alpha-GeTe (space group R3m) / PET-OMAD-S (machine-learned potential) / volume: 26.1 Å³ per atom; vs experiment: GeTe (Fm-3m): volume 26.81 Å³/atom (diffraction)
SnPb4S3Te2 (space group #107) / GGA-PBE / formation energy: -0.43 eV per atom
HfVO4 (space group P21) / r2SCAN meta-GGA / magnetic moment: 0.17 μB per atom
In5PAs4 (space group R3m) / GGA-PBEsol / density: 5.429 g/cm³ / mean distance to the nearest neighbour: 2.609 Å / lattice constant a: 4.280 Å / lattice constant c: 52.34 Å / mean distance from the In site to its 4 nearest neighbours: 2.620 Å
Ti2Se3Te (space group P3m1), +0.5% biaxial strain in the (0001) plane / PBE+D3(BJ) / lattice constant a: 3.510 Å / lattice constant c: 12.61 Å / density: 5.681 g/cm³ / mean distance to the nearest neighbour: 2.596 Å / shortest distance from Ti to its first shell of neighbours: 2.523 Å / longest distance from Ti to its first shell of neighbours: 2.796 Å
delta1-MoN / MS2 / density of states within about 0.2 eV of the Fermi level: 0.525 states/eV per atom / mean Fermi velocity: 6.570 10⁵ m/s
BaMnSb2 (space group I4/mmm), at 0.5 GPa / PBE+U / largest spin moment on one atom: 4.358 μB; vs experiment: BaMnSb2 (I4/mmm): ordered moment 3.95 μB (for Mn, at 4 K, by neutron diffraction, on a single crystal)
SnI2, sheet, on the lattice of GeI2 / GGA-PBE / electron effective mass: 0.26 electron masses